Formula	Space group	Case	Method	Remark	Result	lab value
rhombohedral Ti3VC2N2	No. 160	-	PET-OMAD-S (machine-learned potential)	-	incompressibility 261 GPa	-
triclinic Zn2GaAl3O8	No. 1	-	HSE06@PBE	-	calculated widest DOS gap near the Fermi level E_F 4.286 eV; calculated energy of the lowest unoccupied state relative to the highest occupied state 4.286 eV	-
tetragonal ordered Ge0.5Si0.5O2(110) surface	No. 109	4.3 Å thick	PBE	-	electron affinity χ 5.52 eV	-
IrCoGeSi	-	thin (100)-oriented layer, thickness t ≈ 14 Å (ordered-cell indices)	PBE	-	E_vac − E_F 4.58 eV	-
monoclinic ordered NiGe0.5Si0.5(100) surface	No. 4	18.2 Å thick	LDA	-	DOS within ~0.2 eV of E_F 0.384 states/eV per atom	-
monoclinic In4AlP4As	No. 8	neutral As interstitial, 30-atom host supercell	LAK	-	highest spin magnetic moment among all atomic sites 0.235 Bohr magnetons	-
Ge4H	-	two-dimensional (2D) nanosheet, H → F in the outermost H layer	PBE	doubtful: the gap is so narrow that the bands may be crossed or inverted	calculated band-gap energy 0.02 eV	-
orthorhombic LaTh2Ir3Cd3	No. 38	-	TPSS	doubtful: it includes the strain energy of another functional's geometry	ΔH_mix relative to ThIrCd (P-62m) and LaIrCd (P-62m) -7.576 meV/atom	-
rucklidgeite (PbBi2Te4)	R-3m	neutral Cu interstitial, 28-atom cell	rev-vdW-DF2	-	calculated widest DOS gap near the Fermi level E_F 0.470 eV; calculated energy of the lowest unoccupied state relative to the highest occupied state 0.000 eV	PbBi2Te4 (R-3m): band gap 0.23 eV (an indirect gap, at 17 K, by angle-resolved photoemission, on a single crystal)
CsCl-type MgY	-	-	LDA	-	formation enthalpy -0.10 eV/atom	formation enthalpy -25.2 kJ/mol (powder)
cubic ordered Ga0.25In0.75N	No. 215	Mg substitutional on Ga, 1 out of 4	PET-OMAD-S (machine-learned potential)	-	substitutional energy 0.38 eV	-
hexagonal NbMoS4	No. 187	vanadium substitutional on Nb, 1 out of 4	r2SCAN+rVV10	-	DOS within ~0.4 eV of E_F 0.224 states/eV per atom; near-E_F spin polarization -8.41 %; net spin magnetic moment per cell 2.155 Bohr magnetons; highest spin magnetic moment among all atomic sites 1.291 Bohr magnetons	-
orthorhombic NiGe	Pnma	(010) surface, 7.0 Å film	PBE+rVV10L	-	E_vac − E_F 4.64 eV	-
InAs(110) surface	-	8.6 Å thick	PBEsol	-	average nearest-neighbor distance ⟨d_NN⟩ 2.620 Å; separation of the film's two opposite outermost atomic planes 7.024 Å; closest atom–atom distance 2.607 Å	-
orthorhombic TiMoSi	No. 46	Ta substitutional on Mo, 25% Ta doping	r2SCAN	-	DOS within ~0.4 eV of E_F 0.665 states/eV per atom	-
monoclinic TiCrTe4	No. 12	two-dimensional (2D) nanosheet, 2 ML	rev-vdW-DF2	-	E_vac − E_F 5.13 eV	-
CuO	P42/mmc	(101) surface, 7.7 Å film	PBE	-	surface energy 0.59 J m⁻²	-
orthorhombic TiTaSi4	No. 22	neutral Ti-on-Ta antisite, 36-atom host supercell	r2SCAN	-	DOS within ~0.4 eV of E_F 0.261 states/eV per atom	-
YPbPS	-	thin (110)-oriented layer, ~12 Å thick, indexed on the ordered crystal's axes, outermost Y replaced by Bi	PBEsol	-	calculated band-gap energy 0.00 eV	-
monoclinic WMoN(110) surface	No. 10	7.4 Å thick	PBE	-	E_vac − E_F 4.04 eV	-
AlN	F-43m	(110) surface, 4.6 Å film	HSE06@PBE	-	ionization potential 6.11 eV	AlN (P63mc): ionisation energy 9.5 eV (air-exposed epitaxial film, unchanged after sputter and anneal, synchrotron ARUPS)
In2Ga2Te2SeS	Cm	-	r2SCAN+D4	doubtful: it includes the strain energy of another functional's geometry	formation enthalpy -0.53 eV/atom	-
trigonal Ga4TeSe2S	No. 156	Bi substitutional on Te, 1 out of 4	PBE+D3(BJ)	-	cell length a 3.794 Å; cell parameter along the c axis 16.08 Å; avg. dopant–NN distance (3 neighbors) 2.730 Å; volumetric strain based on volume per atom -0.206 %	-
trigonal BiTeI	No. 156	two-dimensional (2D) nanosheet, 2 ML	PBE+D3(BJ)	-	cleavage energy 0.33 J m⁻²	-